Calculated properties

Within rev-vdW-DF2, indium-site lutetium in hexagonal InGaO3 (1 of 6 replaced) is found to have a calculated widest band gap in the vicinity of the Fermi level of 1.689 eV and a calculated HOMO-LUMO gap of 1.689 eV. Measurements on undoped InGaO3 (β-Ga2O3 type, C2/m) find a band gap of 3.3 eV (approximate).
Within HLE16, In4Ga3AlAs8 (No. 6) is found to have a calculated widest band gap in the vicinity of the Fermi level of 0.361 eV and a calculated HOMO-LUMO gap of 0.361 eV.
Neutral antisite cadmium on the magnesium sublattice (site 1 of 3) in Mg3Cd3S4Te2 (No. 6) (48 atoms per supercell) was studied in DFT-PBEsol, where its calculated widest band gap in the vicinity of the Fermi level equals 0.912 eV and its calculated HOMO-LUMO gap equals 0.912 eV.
Na substituting for Ag in Ag2HgGeSe2Te2 (C2) (1 in 8) was studied in DFT-HSE06, where its calculated widest band gap in the vicinity of the Fermi level equals 0.516 eV and its calculated HOMO-LUMO gap equals 0.516 eV.
GaB4P4Sb (No. 82) was studied in DFT-HSE06, where its calculated widest band gap in the vicinity of the Fermi level equals 1.687 eV and its calculated HOMO-LUMO gap equals 1.687 eV.
Within DFT-HSE06, tungsten-site cerium in monoclinic NiWO4 (1 of 4 replaced) (remark: not the ground state) is found to have a calculated widest band gap in the vicinity of the Fermi level of 0.872 eV, a calculated HOMO-LUMO gap of 0.000 eV, a cell spin magnetic moment of 6 μB and a maximum local spin moment of 1.685 μB. Measurements on NiWO4 (P2/c) find an optical gap of 3.0 eV (from a Tauc plot that assumes an indirect gap, at room temperature, by optical absorption, on a platelet of compacted powder).
Within MS1, ZnAl2Te4 (No. 111) is found to have a calculated widest band gap in the vicinity of the Fermi level of 1.999 eV and a calculated HOMO-LUMO gap of 1.999 eV.
Within DFT-r2SCAN, thallium-site cadmium (site 2 of 2) in Tl2InBiBr6 (No. 146) (1 of 8 replaced) is found to have a calculated widest band gap in the vicinity of the Fermi level of 0.940 eV and a calculated HOMO-LUMO gap of 0.516 eV.
Within DD-PBE0, a neutral Te vacancy (site 2 of 6) in Cd3HgZn2Te6 (P1) (36-atom cell) is found to have a calculated widest band gap in the vicinity of the Fermi level of 1.240 eV and a calculated HOMO-LUMO gap of 1.240 eV.
Within PBE0-1/3, indium-site gallium (site 1 of 2) in In3AlP4 (No. 121) (1 of 12 replaced) is found to have a calculated widest band gap in the vicinity of the Fermi level of 3.203 eV and a calculated HOMO-LUMO gap of 3.203 eV. As measured, In3AlP4 (alloy, P63mc) has a band gap of 2.05 eV (nanostructure, 300 K, cathodoluminescence).
Ir substituting for Sn in α-SnS (Pnma) (1 in 16) was studied in PBE0-1/3, where its calculated widest band gap in the vicinity of the Fermi level equals 2.136 eV, its calculated HOMO-LUMO gap equals 2.136 eV, its cell spin magnetic moment equals 1 μB and its maximum local spin moment equals 0.600 μB. Experiment gives undoped SnS (herzenbergite, Pnma) a band gap of 1.1 eV (indirect).
Iodine-site selenium (site 1 of 2) in CsCrI3 (No. 60) (1 of 24 replaced) was studied in BLYP, where its calculated widest band gap in the vicinity of the Fermi level equals 0.498 eV and its calculated HOMO-LUMO gap equals 0.000 eV.
Nitrogen-site phosphorus (site 1 of 4) in GaAl2N3 (No. 12) (1 of 18 replaced) was studied in DD-r²SCANH, where its calculated widest band gap in the vicinity of the Fermi level equals 3.420 eV and its calculated HOMO-LUMO gap equals 3.420 eV. In the lab, GaAl2N3 (alloy, P63mc) shows a band gap of 4.87 eV (film, optical transmittance and reflectance).
Within DFT-HSE06, wurtzite CdSe (P63mc) is found to have a calculated widest band gap in the vicinity of the Fermi level of 1.573 eV and a calculated HOMO-LUMO gap of 1.573 eV. As measured, CdSe (P63mc) has a band gap of 1.74 eV (α, 298 K).
Within DFT-r2SCAN, mercury-site gallium in Mg2HgZnTe4 (No. 115) (1 of 4 replaced) is found to have a calculated widest band gap in the vicinity of the Fermi level of 1.245 eV and a calculated HOMO-LUMO gap of 0.000 eV.
Within HISS, silver-site titanium in orthorhombic AgCNS (1 of 8 replaced) (remark: doubtful) is found to have a calculated widest band gap in the vicinity of the Fermi level of 2.240 eV. Experimentally, AgCNS (C2/c) has a band gap of 3.4 eV (powder, nanostructure, diffuse reflectance).